Calculated properties

| Crystal | Symmetry | Case | Functional | Remark | Result | experiment |
|---|---|---|---|---|---|---|
| F$_8$MgZn$_3$ | Immm, orthorhombic | - | DFT (PBEsol) | - | static relative permittivity 7 | - |
| (010)-oriented AlInP$_2$ surface | Cm, monoclinic | 8.0 Å thick layer | PBE+D3(BJ) | - | EA 3.7 eV | - |
| AgNO$_2$ | Imm2, orthorhombic | 2D slab, layer count 5 | PBE+D3(BJ) | - | cleaving energy 0.3 J m⁻² | - |
| δ-MoN | P63mc | - | DFT (PBEsol) | - | lattice parameter a 5.675 Å; lattice parameter c 5.620 Å | a = 5.725, c = 5.608 Å (hexagonal, superstructure cell with doubled axes) |
| Co$_2$FeZn | P4/mmm, tetragonal | - | DFT-LDA | - | computed band gap E$_g$ 0.0 eV | - |
| wurtzite CdO | P63mc | (10-10) surface, 15.7 Å film | PBE+D3(BJ) | - | EA 5.3 eV | - |
| β1-NiZn | P4/mmm | (110) surface, 7.5 Å film | RPBE | - | DOS within ~0.2 eV of E$_F$ 0.488 states/eV per atom | - |
| Pb$_2$TiZr | Pmma, orthorhombic | tungsten substituting for titanium, 25% W substitution | DFT-LDA | - | lattice parameter a 8.370 Å; lattice parameter b 4.046 Å; lattice parameter c 5.041 Å; average of the 12 shortest interatomic distances from the doping site 3.137 Å; relative variation of the volume per atom -0.586 % | - |
| LaAlO3 | I4/mcm | Ba substituting for La, 25% Ba | DFT-LDA | - | computed largest gap near E$_F$ 3.765 eV; computed energy gap between occupied and unoccupied states 0.000 eV | undoped LaAlO3 (amorphous): band gap = 5.6 eV |
| rhombohedral Ni$_3$S$_2$ | - | - | r²SCAN+rVV10 | - | DOS within ~0.2 eV of E$_F$ 0.386 states/eV per atom | - |
| GeO$_2$ | P6$_3$22, hexagonal | - | DFT (PBEsol) | - | volume per atom 17 Å³/atom | GeO2 (P42/mnm): volume = 9.23 Å³/atom (diffraction) |
| C$_2$TaTi | Pmm2, orthorhombic | neutral titanium vacancy, simulation box of 32 atoms | DFT (PBE) | doubtful | DOS within ~0.4 eV of E$_F$ 0.479 states/eV per atom | - |
| (100)-oriented AlCo surface | Pmmn, orthorhombic | 9.4 Å thick layer | MACE-MPA-0 (machine-learned potential) | - | surface energy per unit area 1.8 J m⁻² | - |
| (110)-oriented rock-salt BrTl surface | - | 4.6 Å thick layer | PW91 | doubtful: it includes the strain energy of another functional's geometry | surface energy per unit area 0.1 J m⁻² | - |
| orthorhombic BaF$_2$ | - | - | SevenNet-0 (machine-learned potential) | - | ΔH$_f$ -3.8 eV atom⁻¹ | BaF2 (Fm-3m): formation enthalpy = -1207.1 kJ/mol (298 K) |
| SnSiGe4N8 | Pm | - | DFT (PBEsol) | - | static relative permittivity 12 | - |
| L12 Ag3Au | Pm-3m | - | DFT (PBE) | - | ΔH$_f$ 0.0 eV atom⁻¹ | - |
| geikielite (MgTiO3) | R-3 | V substituting for Ti, 1 in 8 | vdW-DF-cx | - | total magnetic moment per cell 1 μB; largest local magnetic moment (spin contribution) 0.866 μB | - |
| InSb-I | - | - | PET-OMat-S (machine-learned potential) | - | longitudinal wave velocity of the polycrystalline aggregate 3.321 km/s; S-wave velocity of the polycrystalline material 1.736 km/s; Debye characteristic temperature from elastic data 174.3 K | longitudinal speed of sound = 3.8 km/s, transverse speed of sound = 1.91 km/s (293 K), Debye temperature = 200 K (zincblende, from elastic constants) |
| GaLi$_2$PTe | - | (110) thin film, slab thickness of about 10 Å, indexed in the ordered cell, Li atoms nearest the surface replaced with Cu | DFT (PBEsol) | - | mean NN distance 2.441 Å; geometric thickness (center to center of the outermost atoms) 7.830 Å; first-neighbor distance from a substitutional site to the film's host atoms 2.284 Å | - |
| Se$_3$TeW$_2$ | Pmn2$_1$, orthorhombic | 2D slab, layer number N = 1 | DFT (r2SCAN) | - | hole conductivity effective mass (directional harmonic mean) 0.462 m_e | - |
| O$_2$Ti | P3$_1$21, trigonal | - | DFT (PBEsol) | doubtful | computed band gap E$_g$ 3.4 eV | O2Ti (phase not stated): band gap = 3.2 eV |
| Ge$_4$S$_7$Se$_3$Sn | - | 2D slab | rSCAN | doubtful | E$_{vac}$ − E$_{VBM}$ 6.2 eV | - |
| Cr$_2$CuSe$_4$ | Fd$\bar{3}$m, cubic | neutral nitrogen in an interstitial position, simulation box of 28 atoms | DFT-LDA | - | greatest distance moved by any host atom 0.740 Å | - |
| CoNiO$_6$Ti$_2$ | R3, rhombohedral | neutral titanium vacancy (site 2 of 2), simulation box of 40 atoms | DFT (PBEsol) | not the ground state | total magnetic moment per cell 20 μB; largest local magnetic moment (spin contribution) 2.560 μB | - |
| alpha-quartz SiO2 | P3121 | (0001) surface, 9.1 Å film | HSE06@PBE | - | computed lowest direct bandgap 5.600 eV | bulk SiO2 (P42/mnm): optical gap = 8.75 eV (single crystal, 290 K, optical absorption threshold) |
| As$_4$Ga$_5$P | R3m, rhombohedral | - | PET-OMat-S (machine-learned potential) | - | ΔH$_f$ -0.3 eV atom⁻¹ | - |
| (110)-oriented KLi$_2$NaTe$_2$ surface | Pmma, orthorhombic | 4.6 Å thick layer | hybrid DFT (HSE06) | - | computed band gap E$_g$ 2.8 eV | - |
| Al$_5$As$_5$Ga$_2$Sb$_2$ | Cm, monoclinic | tin substituting for aluminum (site 1 of 5), 1/15 substitution | DFT (PBEsol) | doubtful | ΔE$_{sub}$ 1.3 eV | - |
| In$_4$SSe$_3$ | Cm, monoclinic | 2D slab, layer number N = 1 | PBEsol+D3(BJ) | - | computed lowest direct bandgap 1.745 eV | - |
| AgCrP$_2$Se$_6$ | C2, monoclinic | 2D slab, layer count 2 | DFT (PBE) | - | electron band mass 0.60 m_e | - |
| Ga$_2$NbV$_5$ | P$\bar{4}$m2, tetragonal | - | DFT (PBEsol) | doubtful: it includes the strain energy of another functional's geometry | ΔE$_{mix}$ vs. Pm$\bar{3}$n V$_3$Ga and Pm$\bar{3}$n Nb$_3$Ga 21.97 meV atom⁻¹ | - |